Q: What does DFT (PBE) give for Sc5N4P [C2/m] (-1% uniaxial strain along [010])?
A: The density of electronic states g(E) within roughly 0.2 eV on either side of the Fermi level is 0.088 states/eV per atom, the strain energy is 1.199 meV per atom and the axial stress under uniaxial loading (tensile positive) is -2.876 GPa.

Q: What does AM05 give for B2 lithium auride (sheared by +1.5% between the [001] and [110] axes)?
A: The density of electronic states g(E) within roughly 0.2 eV on either side of the Fermi level is 0.249 states/eV per atom, the strain energy is 0.558 meV per atom and the shear stress component is 0.772 GPa.

Task: estimate the WC result for BAlSb$_{2}$ [P3m1].
Answer: density of electronic states g(E) within roughly 0.2 eV on either side of the Fermi level 0.108 states/eV per atom

Q: What does LAK give for PdAuSn$_{2}$ [P$\bar{3}$m1] (ε_[0001] = -1%, uniaxial)?
A: The density of electronic states g(E) within roughly 0.2 eV on either side of the Fermi level is 0.348 states/eV per atom, the ⟨v$_{F}$⟩ is 9.801 10⁵ m/s, the strain energy is 0.746 meV per atom and the axial stress under uniaxial loading (tensile positive) is -0.990 GPa.

Q: What does DFT (PBE) give for L10 FePt [P4/mmm] (+1% biaxial strain in the (001) plane, other dimensions held)?
A: The density of electronic states g(E) within roughly 0.2 eV on either side of the Fermi level is 0.699 states/eV per atom, the ⟨v$_{F}$⟩ is 4.855 10⁵ m/s, the spin polarization ratio near the Fermi energy is -44.43 %, the max. atomic spin moment m$_{s}$ is 2.961 μB, the strain energy is 3.797 meV per atom and the average in-plane normal stress (+ tensile, − compressive) is 4.123 GPa.
In experiments on FePt (P4/mmm), the ordered moment is 2.8 μB (for Fe, by neutron diffraction, on a bulk sample).

Task: estimate the DFT (PBE) result for La$_{2}$TiScO$_{6}$ [P4/mmm].
Answer: density of electronic states g(E) within roughly 0.2 eV on either side of the Fermi level 0.392 states/eV per atom

Task: estimate the DFT (PBEsol) result for CuCd4As3 [P-6m2] (at 3 GPa).
Answer: density of electronic states g(E) within roughly 0.2 eV on either side of the Fermi level 0.322 states/eV per atom

Task: estimate the revPBE result for CoNi$_{3}$Ge$_{2}$Si$_{2}$ [Pm] (ε$_{biax}$ = +2.4% in the (001) plane).
Answer: density of electronic states g(E) within roughly 0.2 eV on either side of the Fermi level 0.302 states/eV per atom